cubic CsPbBr3 [Pm-3m]
functional: CHGNet 0.3.0 (machine-learned potential)
mean atomic volume: 43.8 Å3/atom
experimental value: volume = 40.45 Å³/atom (diffraction)

NaCrO2 [C2/m]
functional: DFT (PBEsol)
mean atomic volume: 10.0 Å3/atom

double perovskite Sr2ZnMoO6 [I4/m]
functional: MACE-MPA-0 (machine-learned potential)
mean atomic volume: 12.9 Å3/atom
experimental value: volume = 12.46 Å³/atom (diffraction)

Pb3Sn2ZnS6 [P4mm], at a pressure of 1 GPa
functional: PET-OMat-S (machine-learned potential)
mean atomic volume: 24.7 Å3/atom

Pb2HgSn2Te5 [P4mm], +2% biaxial strain parallel to (001)
functional: PET-OMAD-S (machine-learned potential)
mean atomic volume: 31.6 Å3/atom

GeBi2Te4 [R-3m], -1% biaxial strain parallel to (0001)
functional: GFN1-xTB (tight binding)
mean atomic volume: 28.0 Å3/atom
experimental value: unstrained GeBi2Te4 (R-3m): volume = 29.61 Å³/atom (diffraction)

Co2Ir [I4/mmm], at 5 GPa
functional: CHGNet 0.3.0 (machine-learned potential)
mean atomic volume: 11.7 Å3/atom

ordered PbZr0.5Hf0.5O3 [Pmm2]
functional: MACE-MPA-0 (machine-learned potential)
mean atomic volume: 14.9 Å3/atom